Simulation summary

Compound, Space group, System, Theory, Remark, Result, measured
Ge on Ga's site with added H near the interface of amorphous HfO2 on amorphous InGa3Zn2O8, -, 3.3 Å into the amorphous InGa3Zn2O8 from interface 1, HISS, one site in one model; includes a wider rearrangement of the stack; not checked against measurements, "passivation reaction energy referenced to H2 molecules, with the Fermi level at mid-gap of amorphous InGa3Zn2O8 (negative = exothermic) -2.07 eV", -
bond scission of adsorbed O3 that gives O2* and O* on rhodium (111), -, -, rev-vdW-DF2, "this method missed its lab check; it probably has a faster way to split; no saddle, as the path falls straight to the products; a reactant or product has no intact minimum", peak energy of the proposed reaction pathway with respect to the gaseous reactant -2.73 eV, -
wurtzite AlN co-doped with Zn (12.5% of cation sites) and Sn (12.5% of cation sites), -, "zero external stress, random alloy modelled by one Al36Zn6Sn6N48 SQS", r2SCAN+rVV10, -, longitudinal acoustic velocity along c (open circuit) 9.25 km s⁻¹, -
bixbyite In2O3, Ia-3, "C migration by the vacancy mechanism, path: the lowest for long-range travel, on O's site, paired with a vacancy of O, charge 0", DFT (r2SCAN), depends on the cell's size; a rival form or path lies close; not checked against measurements, "ΔV_m (> 0 if the migration barrier rises under compression) 1.7 Å^3; strain derivative of the migration barrier for biaxial strain in the (001) plane (tensile positive), minimum over orientations -191 meV/%; rate of change of the diffusion barrier with equibiaxial tensile strain in the (001) plane, highest value over orientations 103 meV/%; lowest (signed) strain coefficient of the migration energy among orientations, under uniaxial tension along [110] -91 meV/%; highest change in migration barrier per unit tensile strain over all orientations, uniaxial stress along [110] 64 meV/%", -
the gas-phase dissociative ionization e⁻ + TaO2Br → TaOBr⁺ + O + 2 e⁻, -, -, ωB97M-V//ωB97X-D3(BJ), not checked against measurements, thermochemical threshold E_th(0 K) 14.77 eV, -
zinc-blende InP, F-43m, "Se on P's site, charge +1", DFT (r2SCAN), -, Se off-site displacement Δr 0.00 Å, -
substitutional Cl at the O site in amorphous Ga2O3, -, "O site, originally CN = 3 with r(O–Ga) = 1.86, 1.86, 1.91 Å", HISS, "a learned potential made the glass; not checked against measurements; one site in one model; the ion has left its site, so it's more like an interstitial near a neutral vacancy; includes a lasting rearrangement of the glass", trap depth E_c − E_t (1-/1+) 0.25 eV, -
B2 ZrOs, -, -, DFT-PBEsol, -, unit-cell edge length a 3.247 Å, a = 3.263 Å (diffraction)
the 180° domain wall on (10-10) in wurtzite Ga0.833Y0.167N, -, "the zigzag inversion boundary IDB*, one random arrangement of 216 sites", HSE06 on r2SCAN+rVV10 geometries, not checked against measurements, wall energy 218 mJ/m²; average barrier to domain-wall displacement by one step with the wall constrained to stay planar 464 mJ/m², -
CH4 on Mo(321), -, -, detailed balance with unit sticking on rev-vdW-DF2, this method missed its lab check on binding energies, lg(k_des/s⁻¹) at T = 200 °C 11.7; lg(k_des/s⁻¹) at T = 300 °C 12.0; lg(k_des/s⁻¹) at T = 400 °C 12.2, -
gaseous ZrI, -, name: zirconium monoiodide, PBE0-D3(BJ)//ωB97X-D3(BJ), "not checked against measurements; probably a little low, as the bonds to iodine come out too short", vertical detachment energy of the anion 1.06 eV, -
α-BeO, -, "V_Be–V_O center, most stable configuration of each charge state", DFT (r2SCAN), not checked against measurements, "trace of the relaxation volume tensor for q = -1, E_F at the VBM 2.6 Å^3; relaxation volume in charge state -1 with the Fermi level at the conduction band minimum -5.3 Å^3; slope of defect formation energy vs. (001) biaxial tensile strain, charge state -1, Fermi level at VBM -122 meV/%; minimum ∂E_form/∂ε over orientations, uniaxial tension along [100] with lateral relaxation, charge state -1, Fermi level at E_v -47 meV/%; strain coefficient of the formation energy (tension positive) for uniaxial loading along [100] with free lateral relaxation, most positive over orientations, charge -1, Fermi level at E_V -45 meV/%", -
monoanion [B(C2H3O2)(OH)3]⁻ in water solution, -, "tetrahedral, singlet, ligand bound by 1 carboxyl O; ligand, in any protonation state: acetate", ωB97M-V/SMD//B3LYP-D4 with 12 explicit outer waters, -, total charge on the outer waters from IAO population analysis -0.26 e, -
N-terminated NaCl-type TiN(111)/fcc Cu(111) heterostructure, -, "layers listed bottom to top, 9:13 commensurate supercell, up to 0.8% strain, close-packed directions misaligned by 14° between successive crystals", DFT-PBEsol, the same calculation in r2SCAN missed its lab check; an idealized interface, work of adhesion between TiN (bottom) and Cu (top) 2.20 J m-2, -
gas-phase unimolecular decomposition of the AlHBr cation to AlH + Br⁺, -, -, ωB97M-V//ωB97X-D3(BJ), not checked against measurements, fragmentation energy at 0 K 7.27 eV, -
Ru(0001) surface with a monolayer of hydrogen adsorbed at fcc hollow sites, -, "Hf atom (bonded to 4 N, and to 2 Ru of the surface) of intact adsorbed Hf(NMe2)4, surface coverage 0.99 nm⁻²", r2SCAN+rVV10, "partly dissociated, with a bond stretched by over 18%; a bond of the surface opens", distance from Hf to its nearest bonded N neighbour 2.04 Å; maximum Hf–N bond length 2.52 Å; minimum adsorbate–substrate bond length d(Hf–Ru) 3.09 Å; largest Hf(adsorbate)–Ru(surface) bond distance 3.22 Å; z coordinate relative to the highest non-hydrogen atom of the slab without adsorbate 2.9 Å, -